When Ti₂MoN₃ [I4/mmm, No. 139] (with the lattice vectors of ZrTi₂N₃) is calculated with DFT-PBE, the calculated bandgap energy is 0.0 eV.
In the lab, ZnSe (cubic, F-43m) at ambient pressure shows a band gap of 2.67 eV (300 K). We ran r²SCAN+D3(BJ) on zinc-blende ZnSe (under an applied pressure of 1 GPa) and found that its calculated bandgap energy is 2.0 eV.
In experiments on unstrained FeSe2 (Pnnm), the band gap is 0.9 eV. When marcasite-type iron diselenide [Pnnm, No. 58] (+1.2% biaxial strain parallel to (100)) is calculated with DFT-PBEsol, the calculated bandgap energy is 0.4 eV.
We ran optB88-vdW on ScLiS₂ [R3̄m, No. 166] (under an applied pressure of 4 GPa) and found that its calculated bandgap energy is 1.3 eV.
Experimentally, GaP (zincblende, F-43m) at ambient pressure has a band gap of 2.3 eV (300 K). When zinc-blende gallium phosphide [F4̄3m, No. 216] (under an applied pressure of 0.5 GPa) is calculated with GW (G₀W₀@PBE), the calculated bandgap energy is 2.2 eV.
In experiments on unstrained BaSe (Fm-3m), the band gap is 3.7 eV. We ran PBE0@PBE on rock-salt barium selenide [Fm3̄m, No. 225] ((001) in-plane biaxial strain of +1.5%, no out-of-plane cell relaxation) and found that its calculated bandgap energy is 3.5 eV.
Measurements on unstrained RhCuO2 (3-layer polytype, R-3m) find a band gap of 1.9 eV (powder, absorption edge in diffuse reflectance). When RhCuO₂ [R3̄m, No. 166] (with the lattice vectors of CuAlO₂) is calculated with DFT-PBE, the calculated bandgap energy is 0.7 eV.
When InB3P4 [P-43m] is calculated with hybrid DFT (HSE06), the calculated bandgap energy is 0.5 eV.